[r²SCANh] Pb6SeS2Br6 (C2/m) (remark: doubtful: it includes the strain energy of another functional's geometry): E_mix (ref. Pb2SeBr2 and Pb2SBr2, both R-3m) = 1.556 meV per atom
[GGA-PBEsol] Hf3Mn2Fe (P4/mmm): C13 = 101.1 GPa, C33 = 315.8 GPa, C44 = 61.57 GPa, largest local spin magnetic moment μ_spin = 0.775 Bohr magnetons, Poisson's ratio (Hill) = 0.308, isotropic aggregate V_P = 4.637 km/s
[PET-OMat-S (machine-learned potential)] Zr4C2SbS (P-6m2), (11-20) surface, 8.5 Å film: surface formation energy = 1.81 J m-2
[r²SCAN+rVV10] (100)-oriented Sr2MnO3F surface (P4/nmm), 9.5 Å film (remark: not the ground state): D(E) averaged from about 0.2 eV below to about 0.2 eV above E_F = 0.074 states/eV per atom, spin polarisation near the Fermi level = 100 %, largest local spin magnetic moment μ_spin = 3.388 Bohr magnetons
[r²SCAN] CuAlSeTe (Cc), Cl replacing Te (Cl_Te), 1 in 8 (remark: doubtful): substitution energy = 0.99 eV
[r²SCAN] AlNbO4 (I41md), (110) surface, 9.1 Å film: IP = 8.06 eV
[r²SCAN] TiPtSi (Pnma), neutral Pt vacancy, 24-atom cell: avg. 1NN radial relaxation around the defect (+ outward, − inward) = -0.055 Å, maximum host-atom displacement = 0.163 Å
[r²SCAN] Sr2HfPtO6 (C2/m), neutral interstitial O (O_i), 30-atom cell, from the pure elements: formation enthalpy = 1.51 eV
[r²SCAN] NiAs-type titanium monoselenide, Y replacing Ti (Y_Ti), 1 in 18: a-axis length = 3.459 Å, unit cell dimension c = 6.785 Å, average of the 6 shortest interatomic distances from the doping site = 2.745 Å, relative variation of the volume per atom = 2.471 %
[N12] Li2FeCoO4 (Imm2): largest local spin magnetic moment μ_spin = 0.930 Bohr magnetons
[r²SCAN] B2 RhIn, Bi replacing Rh (Bi_Rh), 1 in 16: substitution energy = 4.12 eV
[HSE] Ti6CO2 (Pnnm): calculated bandgap energy = 0.00 eV
[r²SCAN] Ga2Al3BAs6 (Cm), Zn replacing Al (Zn_Al) (site 3 of 3), 1 in 18: substitution energy = 1.08 eV
[PET-OMat-S (machine-learned potential)] Ta2NbRu2Cu (P4mm) (remark: doubtful: it relaxed to a cell whose proportions differ from the given one's by over 8%): lowest q = 0 optical phonon frequency ν_opt (minus sign if imaginary) = 77.62 cm-1
[r²SCAN] RuCo4Al5 (P4/mmm), (110) surface, 8.1 Å film: D(E) averaged from about 0.2 eV below to about 0.2 eV above E_F = 0.697 states/eV per atom
[GGA-PBEsol] (110)-oriented MgTiIrGa surface (F-43m), 6.6 Å film: workfunction = 4.10 eV
[HSE] lanthanum oxide (Pnma): average volume per atom = 15.8 Å³ per atom [lab value: La2O3 (Ia-3): volume 18.62 Å³/atom (diffraction)]
[WC] titanium diselenide, film, in (001) orientation,, about 8 Å thick: workfunction = 5.38 eV
[PBEsol+U] (100)-oriented SmRh2B2C surface (I4/mmm), 3.8 Å film: D(E) averaged from about 0.2 eV below to about 0.2 eV above E_F = 0.649 states/eV per atom, spin polarisation near the Fermi level = 7.41 %, largest local spin magnetic moment μ_spin = 5.655 Bohr magnetons
[PET-OMat-S (machine-learned potential)] Sr5Cu2O8 (I4/mmm), neutral N interstitial, 45-atom cell, from the pure elements: formation enthalpy = 2.50 eV
[GGA-PBEsol] MnCuGa (P-6m2): lowest q = 0 optical phonon frequency ν_opt (minus sign if imaginary) = 60.59 cm-1
[MS-B86bl] MgHf2Zr2N5 (Cm) (remark: doubtful: it includes the strain energy of another functional's geometry): E_mix (ref. MgHf4N5 and MgZr4N5, both I4/m) = -0.701 meV per atom
[HSE03] (100)-oriented RuCo2CuAl4 surface (I4/mmm), 3.9 Å film: workfunction = 4.71 eV
[HSE] Cs2Cd2SPo2 (C2/m), neutral antisite Cd on the Po sublattice (Cd_Po), 28-atom cell: calculated largest eigenvalue gap in the neighborhood of the Fermi level = 0.624 eV, calculated energy separation between the highest filled and lowest empty states = 0.196 eV
[r²SCAN] ordered CaMg1.5Zn0.5 (P63/mmc), neutral antisite Mg on the Zn sublattice (Mg_Zn), 36-atom cell, from the pure elements: formation enthalpy = 0.30 eV
[LDA] Ge3C (R-3m), (11-20) surface, 3.6 Å film: IP = 4.37 eV
[HSE] Ga4Al4AsSb7 (Cm), Mg replacing Al (Mg_Al) (site 4 of 4), 1 in 12 (remark: doubtful: it includes the strain energy of another functional's geometry): substitution energy = 0.60 eV
[r²SCAN] CaCu2O3 (Pmmn), Ga substituting for Cu, 1 in 16 (remark: doubtful): substitution energy = -2.14 eV
[r²SCAN] Zr5FePt2 (Pbam): average volume per atom = 19.8 Å³ per atom
[LDA] (101)-oriented YPdBi2 surface (P4/nmm), 8.2 Å film (remark: doubtful: it includes the strain energy of another functional's geometry): surface formation energy = 0.92 J m-2
[r²SCAN] TiNbVIr (F-43m): average volume per atom = 14.9 Å³ per atom
[PET-OMat-S (machine-learned potential)] HfTi2Ru6Fe3C3 (C2/m): average volume per atom = 12.4 Å³ per atom